Simulation summary

We ran r²SCAN on tricopper silicide (Pm3̄m) and found that its lowest Γ-point phonon frequency excluding acoustic modes (imaginary reported as negative) is 144.4 cm^-1.
When HgCuSTe (R3m) is calculated with MACE-MPA-0 (machine-learned potential), the lowest Γ-point phonon frequency excluding acoustic modes (imaginary reported as negative) is 20.42 cm^-1.
We ran GGA-PBEsol on La₂MgO₂ (I4/mmm) and found that its lowest Γ-point phonon frequency excluding acoustic modes (imaginary reported as negative) is 126.7 cm^-1, its 300 K lattice-scattering resistivity along c is 163.7 μΩ cm and its electron-phonon coupling constant λ is 1.680.
When BeCdZn₂S₄ (R3m) ((0001) in-plane biaxial strain of +3%) is calculated with GGA-PBEsol, the lowest Γ-point phonon frequency excluding acoustic modes (imaginary reported as negative) is 44.15 cm^-1, the direction-averaged optical dielectric constant is 5.985, the directionally averaged long-wavelength refractive index is 2.446 and the birefringence (ne − no) is -0.004.
When Pt₂RhAl (P4/mmm) is calculated with GGA-PBEsol, the lowest Γ-point phonon frequency excluding acoustic modes (imaginary reported as negative) is 98.71 cm^-1.
When titanium(IV) nitride (R3̄m) (lattice fixed to that of Hf₃N₄) is calculated with PET-OMAD-S (machine-learned potential), the lowest Γ-point phonon frequency excluding acoustic modes (imaginary reported as negative) is -294.2 cm^-1.
When Ag₅Pt (Pmmm) is calculated with DFT-LDA, the lowest Γ-point phonon frequency excluding acoustic modes (imaginary reported as negative) is 40.57 cm^-1.
We ran HISS on MnFeB₂ (Amm2) and found that its lowest Γ-point phonon frequency excluding acoustic modes (imaginary reported as negative) is 241.7 cm^-1.
When Cu₂Co₂PtNi (P4/mmm) is calculated with HSE (remark: doubtful), the lowest Γ-point phonon frequency excluding acoustic modes (imaginary reported as negative) is -148.6 cm^-1.
When BiSCl (P3m1) (on the lattice of BiSBr) is calculated with SevenNet-0+D3(BJ) (machine-learned potential), the lowest Γ-point phonon frequency excluding acoustic modes (imaginary reported as negative) is 78.91 cm^-1.
We ran PET-OMat-S (machine-learned potential) on Au₃Ag (Pmm2) (P = 1.5 GPa) and found that its lowest Γ-point phonon frequency excluding acoustic modes (imaginary reported as negative) is 42.57 cm^-1.
We ran PET-MAD-S 1.6 (machine-learned potential) on LaAg₃In₂ (Cmmm) and found that its lowest Γ-point phonon frequency excluding acoustic modes (imaginary reported as negative) is 32.16 cm^-1.
We ran PET-MAD-S 1.6 (machine-learned potential) on TaPt₃ (P4/mmm) and found that its lowest Γ-point phonon frequency excluding acoustic modes (imaginary reported as negative) is 74.01 cm^-1.
We ran GGA-PBEsol on chalcopyrite ZnSiAs2 (I-42d) (at 3 GPa) and found that its lowest Γ-point phonon frequency excluding acoustic modes (imaginary reported as negative) is 65.15 cm^-1, its mean phonon thermal conductivity κph at a temperature of 300 K is 20.91 W/(m·K), its κph(300 K) perpendicular to the c axis is 21.26 W/(m·K), its lattice thermal conductivity parallel to c (300 K) is 20.20 W/(m·K) and its directionally averaged lattice thermal conductivity at 300 K without isotope scattering is 21.55 W/(m·K). As measured, ZnSiAs2 (I-42d) at ambient pressure has a thermal conductivity of 14 W/(m K) (300 K) and a thermal conductivity of 0.14 W/(cm K), or 14 W/(m K) (300 K).
We ran vdW-DF-cx on Zr₃InN (Pm3̄m) and found that its lowest Γ-point phonon frequency excluding acoustic modes (imaginary reported as negative) is 134.6 cm^-1.
We ran GGA-PBEsol on Ir₅Ru₃ (P4/mmm) and found that its lowest Γ-point phonon frequency excluding acoustic modes (imaginary reported as negative) is 79.07 cm^-1.
When L12 zirconium trialuminide (Pm3̄m) (P = 3 GPa) is calculated with SevenNet-0 (machine-learned potential), the lowest Γ-point phonon frequency excluding acoustic modes (imaginary reported as negative) is 203.9 cm^-1.
We ran GGA-PBEsol on WRu₃Al₂ (P4/mmm) ((100) in-plane biaxial strain of +2%) and found that its lowest Γ-point phonon frequency excluding acoustic modes (imaginary reported as negative) is 105.2 cm^-1.
We ran HSE on Ag₂CdSiS₂Se₂ (Fmm2) and found that its lowest Γ-point phonon frequency excluding acoustic modes (imaginary reported as negative) is 37.32 cm^-1.
When ordered Mg₀.₈Zn₀.₂O (R3̄m) ((0001) in-plane biaxial strain of -1.6%) is calculated with GGA-PBEsol, the lowest Γ-point phonon frequency excluding acoustic modes (imaginary reported as negative) is 112.8 cm^-1, the mean phonon thermal conductivity κph at a temperature of 300 K is 16.47 W/(m·K), the κph(300 K) perpendicular to the c axis is 20.40 W/(m·K), the lattice thermal conductivity parallel to c (300 K) is 8.605 W/(m·K) and the directionally averaged lattice thermal conductivity at 300 K without isotope scattering is 17.53 W/(m·K).
We ran SevenNet-l3i5 (machine-learned potential) on WRu₃Si₄ (R3) (lattice fixed to that of WRu₃Ge₄) and found that its lowest Γ-point phonon frequency excluding acoustic modes (imaginary reported as negative) is 107.8 cm^-1.
We ran HSE06+D3(BJ) on ZrPt₂S₂Se₄ (C2/m) and found that its lowest Γ-point phonon frequency excluding acoustic modes (imaginary reported as negative) is -57.03 cm^-1.
We ran GGA-PBEsol on Zr₂TiNi (P4mm) and found that its lowest Γ-point phonon frequency excluding acoustic modes (imaginary reported as negative) is 108.6 cm^-1, its 300 K lattice-scattering resistivity in the basal plane is 62.45 μΩ cm, its 300 K lattice-scattering resistivity along c is 93.49 μΩ cm, its electron-phonon coupling constant λ is 0.882 and its electron mean free path at 300 K is 1.997 nm.
We ran DFT-LDA on NaCuC₂ (P4/mmm) and found that its lowest Γ-point phonon frequency excluding acoustic modes (imaginary reported as negative) is 92.76 cm^-1.